Calculated properties

We ran rev-vdW-DF2 on a two-dimensional structure of CuSb<sub>4</sub>AlTe<sub>8</sub> [No. 12] (1 ML) and found that its energy of cleavage is 0.39 J m-2. We ran PBE on Hf<sub>3</sub>ZrO<sub>8</sub> [No. 121] and found that its maximum phonon frequency at Γ (simulation cell) is 699.8 cm⁻¹ and its mixing enthalpy with respect to P42/nmc ZrO<sub>2</sub> and P42/nmc HfO<sub>2</sub> is 0.599 meV per atom. We ran PBE+D3(BJ) on a sheet of Hf3S5Se [Cm] (1 layer) and found that its hole effective mass (harmonic mean over directions) is 0.230 m0. When the (001) surface of pyrite-type CdS2 [Pa-3] (6.3 Å film) is calculated with PBE+rVV10L, the calculated band-gap energy is 1.25 eV. When YScGaAl<sub>3</sub>N<sub>6</sub> [No. 5] is calculated with PBE, the hole effective mass (harmonic mean over directions) is 0.491 m0, the mixing enthalpy with respect to C2/m ScGa<sub>2</sub>Al<sub>3</sub>N<sub>6</sub> and C2/m Y<sub>2</sub>ScAl<sub>3</sub>N<sub>6</sub> is 8.475 meV per atom and the maximum phonon frequency at Γ (simulation cell) is 684.2 cm⁻¹. We ran vdW-DF on a two-dimensional structure of 3R-tungsten disulphide (thickness of 4 layers) (remark: doubtful) and found that its conduction band minimum below the vacuum level is 4.19 eV. When the (001) surface of rock-salt TiN [Fm-3m] (19.1 Å film) is calculated with LDA (VWN) (remark: doubtful: it includes the strain energy of another functional's geometry), the γ<sub>surf</sub> is 1.79 J m-2. When the (100) surface of theta-Al2O3 [C2/m] (17.4 Å film) is calculated with PBE, the γ<sub>surf</sub> is 0.61 J m-2. As measured, Al2O3 (phase not stated) has a mean surface energy of 0.905 J/m² (polycrystal). We ran PBE0@PBE on MoSSe [No. 187] and found that its calculated width of the largest electronic gap close to E<sub>F</sub> is 1.849 eV and its calculated highest occupied to lowest unoccupied eigenvalue gap is 1.849 eV. As measured, MoSSe (Janus 1H monolayer, P3m1) has an optical gap of 1.75 eV (monolayer, 77 K, photoluminescence). We ran vdW-DF-cx on the (010) surface of Ga2AsSb [Pmc21] (7.3 Å film) and found that its ionisation energy is 4.44 eV. We ran HSE06 on Ga substituting for Ge in ilmenite-type zinc metagermanate (25% Ga doping) and found that its calculated width of the largest electronic gap close to E<sub>F</sub> is 3.473 eV, its calculated highest occupied to lowest unoccupied eigenvalue gap is 0.000 eV, its net magnetic moment of the simulation cell (spin only) is 1 μ_B and its highest spin moment of any atom is 0.165 μ_B. We ran PBEsol on a (110) slab of half-Heusler magnesium silver antimonide (11.4 Å thick film) and found that its calculated band-gap energy is 0.00 eV. Experiment gives bulk MgAgSb (I-4c2) a band gap of 0.16 eV (estimate from experiment).